Calculated properties

Crystal	Space group	Case	experiment	Method	Remark	Result
TaMoC$_{2}$	P4/mmm, no. 123	-	-	PET-OMat-S (machine-learned potential)	-	V/N 11 A^3/atom
ordered As$_{2}$S$_{1.5}$Se$_{1.5}$	Cm, no. 8	(100) plane strained biaxially by -2.25%	-	MACE-MPA-0+D3(BJ) (machine-learned potential)	-	strain energy E$_{s}$ 5.211 meV atom⁻¹; average in-plane normal stress (+ tensile, − compressive) -1.647 GPa
ordered Zr$_{0.5}$Ti$_{0.5}$Ni	Pm, no. 6	-	-	r²SCAN	doubtful: it includes the strain energy of another functional's geometry	E$_{form}$ -0.4 eV per atom
YBiCr$_{2}$O$_{6}$	R3, no. 146	-	-	rVV10+U	-	net magnetization 0.6 μ_B/atom
hexagonal Mg$_{2}$Ni	-	under 5 GPa pressure	Mg2Ni (P6222) at ambient pressure: volume = 17.25 Å³/atom (diffraction)	r²SCAN	-	V/N 16 A^3/atom
TlBr	-	sheet, +0.8% in-plane biaxial strain	-	DFT-LDA	-	ionization potential (IP) 5.5 eV
Ge$_{2}$PbC$_{3}$	P3m1, no. 156	-2.25% strain applied along the [0001] axis	-	MACE-MPA-0 (machine-learned potential)	doubtful: it relaxed to a cell whose proportions differ from the given one's by over 8%	strain energy E$_{s}$ 2.719 meV atom⁻¹; axial stress under uniaxial loading (tensile positive) -2.728 GPa
cubic perovskite SrTiO$_{3}$	-	+1.5% strain along [111], no Poisson relaxation	-	DFT-LDA	-	mean distance to the closest neighbouring atom 2.094 Å; smallest first-neighbour distance of titanium 1.937 Å; longest Ti–neighbour distance in the first coordination sphere 1.937 Å
Ga$_{2}$O$_{2}$Se	I4/mmm, no. 139	-	-	r²SCAN	doubtful: it includes the strain energy of another functional's geometry	E$_{form}$ -1.0 eV per atom
Li$_{3}$Sb	Fm$\bar{3}$m, no. 225	-	-	GGA-PBE	-	lowest optical phonon frequency at Γ (imaginary shown as negative) 168.5 cm-1; mean clamped-ion dielectric constant 10.18; zero-frequency electronic refractive index (directional average) 3.191; birefringence n$_{∥}$ − n$_{⊥}$ relative to the optic axis 0.000
ordered Sn$_{0.25}$Ge$_{0.625}$Si$_{0.125}$	P3m1, no. 156	applied [0001]–[11$\bar{2}$0] shear of +2.4%	-	GGA-PBE	-	density of electronic states g(E) within roughly 0.2 eV on either side of the Fermi level 0.087 states/eV per atom
Hg4MgTe5	Imm2	-	-	MACE-MPA-0+D3(BJ) (machine-learned potential)	-	bulk modulus B 39 GPa
LiH$_{2}$N	P$\bar{4}$2$_{1}$m, no. 113	-	-	PBE+D3	-	relative energy vs. the I$\bar{4}$ polymorph 11.15 meV atom⁻¹
Hf$_{3}$S$_{2}$Se$_{3}$Te	P3m1, no. 156	(0001) plane strained biaxially by +2.4%	-	TPSS	-	density of electronic states g(E) within roughly 0.2 eV on either side of the Fermi level 0.094 states/eV per atom
Zr5C2N3	R-3m	+2.4% biaxial strain in the (0001) plane, other dimensions held	-	GGA-PBEsol	-	mean distance to the closest neighbouring atom 2.326 Å; smallest first-neighbour distance of carbon 2.327 Å; longest C–neighbour distance in the first coordination sphere 2.338 Å
LaCo$_{3}$B$_{4}$O$_{12}$	R32, no. 155	(0001) plane strained biaxially by +3%	-	LDA+U	-	V/N 9 A^3/atom
Ba2BiTaO6	Pmm2	-	-	rev-vdW-DF2	doubtful	hole conductivity effective mass (directional harmonic mean) 1.131 m0
cubic BaZrO$_{3}$	-	-2.4% strain applied along the [001] axis	unstrained BaZrO3 (perovskite, Pm-3m): band gap = 5.0 eV (powder, optical spectroscopy)	PBE0@PBE	-	calculated energy gap 5.7 eV
NiIn$_{3}$	Immm, no. 71	-	-	PET-OMat-S (machine-learned potential)	-	V/N 22 A^3/atom
zinc blende Si$_{0.5}$Ge$_{0.5}$	-	(001) plane strained biaxially by -1.5%	Si0.5Ge0.5 (alloy, amorphous): optical gap = 1.43 eV (film, hydrogenated a-Si,Ge:H, about 50 at.% Ge, magnetron sputtered, Tauc plot)	GGA-PBE	-	calculated energy gap 0.4 eV
B$_{2}$Te$_{5}$	I4/m, no. 87	-	-	MACE-MPA-0 (machine-learned potential)	-	lowest optical phonon frequency at Γ (imaginary shown as negative) 18.00 cm-1
PtNiGeSi	Pmn2$_{1}$, no. 31	-	-	LAK	-	density of electronic states g(E) within roughly 0.2 eV on either side of the Fermi level 0.245 states/eV per atom
CoZnTe2	P-4m2	-1.5% biaxial strain in the (001) plane	-	B3LYP	-	net magnetization 0.0 μ_B/atom
AgBiSCl2	Cmcm	-	-	r²SCAN	-	electron effective mass 0.38 m0
zinc blende GaSb	F$\bar{4}$3m, no. 216	-2.4% strain applied along the [001] axis	-	PBE+D3	-	V/N 29 A^3/atom
CdZnS2	P3m1	-3.6% uniaxial strain along [1-100]	-	GGA-PBEsol	-	calculated energy gap 1.2 eV
B$_{3}$PAsSb	P3m1, no. 156	-	-	PET-OMAD-S (machine-learned potential)	-	E$_{form}$ 0.1 eV per atom
SnGeC$_{3}$	R3m, no. 160	-	-	PET-OMat-S (machine-learned potential)	-	V/N 13 A^3/atom
LuIn$_{3}$	Pm$\bar{3}$m, no. 221	-	volume = 23.59 Å³/atom (diffraction)	GGA-PBEsol	-	V/N 23 A^3/atom
ordered Sc$_{0.6}$In$_{0.4}$N	C2/m, no. 12	-	-	GGA-PBE	-	hole conductivity effective mass (directional harmonic mean) 0.447 m0; G$_{Hill}$ 112.6 GPa; Hill Young's modulus E$_{H}$ 279.9 GPa
ordered Ge$_{0.1}$Si$_{0.9}$	Cm, no. 8	-	-	GGA-PBEsol	-	a-axis length 12.79 Å; b-axis lattice constant 3.863 Å; length of lattice vector c 9.444 Å; D$_{calc}$ 2.662 g/cm³; mean distance to the closest neighbouring atom 2.356 Å; conventional unit-cell parameter β 119.5 degrees
Sr$_{3}$ZnNb$_{2}$O$_{9}$	P$\bar{3}$m1, no. 164	-	-	MACE-MPA-0+D3(BJ) (machine-learned potential)	-	V/N 13 A^3/atom